Computed values

Y2AgS [#166] by r2SCAN -> total magnetic moment per atom 0.00 μB per atom
(211) PbLa2S4 surface [#122] by r²SCAN+rVV10 -> surface energy 0.80 J m-2
BaPdGa [#198] by r2SCAN -> B0 49 GPa
Sr2Ga [#62] by r²SCAN+rVV10 -> maximum local moment m_max 0.11 Bohr magnetons, volume magnetization μ0M 0.00 T, abs(P(EF)) 0.00 %, energy gain of the FM state over the most stable alternative spin configuration -10 meV per magnetic atom
Nb4SiC2 [#63] by r2SCAN -> formation energy per atom -0.67 eV per atom
ThNiAg [#189] by r2SCAN -> B0 110 GPa
CaW2B6 [Immm] by r2SCAN -> B0 237 GPa
Fe5Ga2Si [C2/m], (010) surface by r2SCAN -> work function φ 4.43 eV
In2SbSe [#123] by r2SCAN -> mass density 6.74 g/cm^3, energy above the lowest-energy combination of other phases 109 meV per atom, atomization energy per atom 2.82 eV per atom, N(EF) 0.30 per eV per atom
MgZn2S3 [#36] by r2SCAN -> mass density 3.38 g/cm^3, energy above the lowest-energy combination of other phases 16 meV per atom, atomization energy per atom 3.44 eV per atom
PuBi2 [Cmcm] by r²SCAN+rVV10 -> bandwidth of hyperbolic dispersion 0.00 eV, CIE 1976 a,b chroma 3, L* value 78, color coordinate a* 1, b* 3, lowest of the three principal plasma energies 1.25 eV
lithium magnesium germanate [#31] by r2SCAN -> calculated band gap Eg 4.72 eV [experiment: band gap = 5.47 eV (orthorhombic Pmn2_1, powder, 300 K, diffuse reflectance spectroscopy)]
BiClF2 [#11] by r²SCAN+rVV10 -> total magnetic moment per atom 0.00 μB per atom
pyrite-type CdS2 by HSE06 -> calculated min. direct gap 2.47 eV
Y2ThCo [Pnma] by r2SCAN (remark: the magnetic order is undecided) -> total magnetic moment per atom 0.20 μB per atom
Th5Sn4 [#193] by r²SCAN+rVV10 -> mass density 10.22 g/cm^3, energy above the lowest-energy combination of other phases -42 meV per atom, atomization energy per atom 5.76 eV per atom, N(EF) 0.66 per eV per atom
Nb2Mo [#139] by r²SCAN+rVV10 -> atomic volume 17.0 A^3/atom
Zr2RuGa3 [P63/mmc] by r2SCAN -> formation energy per atom -0.65 eV per atom
VMo2O6 [P42/mnm], gap: HSE06, wavelength: 193, period: 100, width: 30, height: 150 by r²SCAN, with independent particles -> thin-film refractive index (n) at λ = 193 nm 1.72, film extinction coefficient at 193 nm 1.01
CuGeAsS [#160] by r²SCAN+rVV10 -> B0 80 GPa
kyanite (Al2SiO5), temperature: 300, grain: 20 by PBEsol -> phonon contribution to the thermal conductivity along c at 300 K (Peierls–Boltzmann equation, GGA-PBEsol) 22.65 W m⁻¹ K⁻¹ [experiment: thermal conductivity = 14.16 W/(m K) (kyanite, 293 K)]
MoAl12 [#204] by r2SCAN -> atomic volume 16.4 A^3/atom
MgHgZn2Se4 [#121] by r2SCAN -> atomic volume 25.1 A^3/atom
In2GeS [#122] by r2SCAN -> mass density 4.99 g/cm^3, energy above the lowest-energy combination of other phases 16 meV per atom, atomization energy per atom 3.25 eV per atom